Computed values

crystal, space group, system, method, remark, static dielectric constant, experimental value
rhombohedral thallium bismuth disulfide (TlBiS2), "R-3m, rhombohedral", at 2 GPa, r²SCAN, doubtful, 76.8, -
YSeO3F, P21/m, "+1.5% uniaxial strain along [100], other dimensions held", r2SCAN+D3(BJ)-ATM, -, 7.5, -
monoclinic CsBeBrCl2, "Cc, monoclinic", +2.4% uniaxial strain along [100], PBEsol, -, 5.4, -
NaBrF2, P63/mmc, -1.5% uniaxial strain along [0001], r²SCAN, -, 6.2, -
BeZn2SSe2, Imm2, -, PBEsol, -, 9.3, -
Na2AgNbO4, I-42m, -, r2SCAN+D3(BJ), -, 5.9, -
vacancy-ordered double perovskite cesium hexabromohafnate, "Fm-3m, cubic", -, PBEsol, -, 7.4, -
Mg2BeHgTe4, P-42m, -, PBEsol, doubtful, 11.4, -
rhombohedral magnesium scandium aluminum oxide (Mg2Sc3AlO8), "R-3m, rhombohedral", -, r²SCAN, -, 12.5, -
scheelite-type lutetium orthoarsenate, -, on the lattice of LuVO4, r2SCAN+D3(BJ)-ATM, -, 12.3, -
Be3CdS2Se2, R3m, -, PBEsol, doubtful, 9.2, -
antifluorite magnesium methanide, -, +2.25% biaxial strain in the (110) plane, LDA, -, 17.5, -
Li3TaSe2Te2, Cmm2, -, r2SCAN+D3(BJ), -, 4.6, -
orthorhombic CsRbAuBi intermetallic, "Ama2, orthorhombic", -, PBEsol, doubtful, 14.0, -
orthorhombic gallium aluminum nitride (GaAl2N3), "Imm2, orthorhombic", -, r2SCAN+D3(BJ)-ATM, -, 8.5, -
tetragonal zinc diphosphide, -, -1.5% uniaxial strain along [001], r²SCAN, -, 9.9, unstrained ZnP2 (P21/c): static permittivity 9.3 (along c)